## bridgmanite (MgSiO3) (Pnma), neutral Mg vacancy, 40-atom cell
GGA-PBEsol results
calculated maximum gap around the Fermi energy: 5.613 eV
calculated HOMO-LUMO gap: 0.000 eV
measured: undoped MgSiO3 (enstatite, Pbca): band gap = 8.8 eV (300 K, normal-incidence specular reflectance)

## monoclinic Al₅GaP₂As₃Sb (Cm), Zn-for-Al substitution (Zn_Al) (next to 1 As, 1 P and 2 Sb), 20% Zn
mBJ results
remark: doubtful
calculated maximum gap around the Fermi energy: 0.832 eV

## BPS4 (I222)
LDA results
calculated maximum gap around the Fermi energy: 1.642 eV
calculated HOMO-LUMO gap: 1.642 eV
measured: BPS4 (alloy, Ibam): band gap = 3.3 eV (UV-vis-NIR spectroscopy)

## Ge3Si3N8 (P-6)
LDA results
calculated maximum gap around the Fermi energy: 3.354 eV
calculated HOMO-LUMO gap: 3.354 eV

## Al2GaP2As (Imm2), neutral Ga-on-Al antisite, 30-atom cell
HSE06@PBE results
calculated maximum gap around the Fermi energy: 2.096 eV
calculated HOMO-LUMO gap: 2.096 eV

## Li2AgAlN2 (Pmn21)
GGA-PBE results
calculated maximum gap around the Fermi energy: 0.365 eV
calculated HOMO-LUMO gap: 0.365 eV

## InGa2Al3N6 (P1), neutral Ga vacancy (site 1 of 2), 24-atom cell
HSE results
remark: doubtful
calculated maximum gap around the Fermi energy: 0.726 eV

## beta-Y2Si2O7 (C2/m)
LDA results
calculated maximum gap around the Fermi energy: 4.611 eV
calculated HOMO-LUMO gap: 4.611 eV

## Zn2SeTe (Pm), neutral Te vacancy (site 1 of 3), 24-atom cell
HSE06@PBE results
calculated maximum gap around the Fermi energy: 1.555 eV
calculated HOMO-LUMO gap: 1.555 eV
measured: undoped ZnSe0.5Te0.5 (alloy, F-43m): band gap = 2.12 eV

## Mo4SeS3Te4, neutral Mo vacancy (next to 2 S, 1 Se and 3 Te) in a sheet, 36-atom cell
HSE results
remark: doubtful
calculated maximum gap around the Fermi energy: 0.491 eV

## sulvanite-type copper tantalum sulfide (P4̄3m), Bi-for-S substitution (Bi_S), 1 in 16
GGA-PBEsol results
remark: doubtful: the moment doesn't fit the electron count, so bands are partly filled on this k-mesh
calculated maximum gap around the Fermi energy: 1.358 eV
calculated HOMO-LUMO gap: 0.000 eV
measured: undoped Cu3TaS4 (P-43m): optical gap = 2.7 eV (at an unstated temperature, by optical absorption)

## trigonal strontium cerate (P3m1), neutral Sr vacancy defect (Vac_Sr), under -1.5% of biaxial strain in the (0001) plane (on the ordered crystal's own axes), 45-atom cell
PBE0 results
calculated maximum gap around the Fermi energy: 2.232 eV
calculated HOMO-LUMO gap: 0.954 eV
total spin magnetic moment of the cell: 2 μ_B
largest local magnetic moment (spin contribution): 0.545 μ_B

## tetragonal GeSi₅N₈ (I4̄), neutral antisite Ge on the Si sublattice (Ge_Si) (site 2 of 2), 28-atom cell
r²SCAN results
calculated maximum gap around the Fermi energy: 3.930 eV
calculated HOMO-LUMO gap: 3.930 eV

## CuPt-ordered Ga₂PAs (R3m), neutral Ga vacancy defect (Vac_Ga) (next to 1 As and 3 P), 28-atom cell
GGA-PBE results
calculated maximum gap around the Fermi energy: 1.138 eV
calculated HOMO-LUMO gap: 0.000 eV
measured: undoped Ga2PAs (alloy, F-43m): band gap = 2.0 eV (300 K)

## tetragonal Ba₂HfO₄ (I4/mmm), neutral interstitial Cu atom (Cuᵢ), 35-atom cell
revPBE results
calculated maximum gap around the Fermi energy: 1.621 eV
calculated HOMO-LUMO gap: 0.629 eV

## trigonal lanthanum yttrium oxide (P3m1)
HSE06@PBE results
remark: doubtful
calculated maximum gap around the Fermi energy: 5.578 eV
calculated HOMO-LUMO gap: 5.578 eV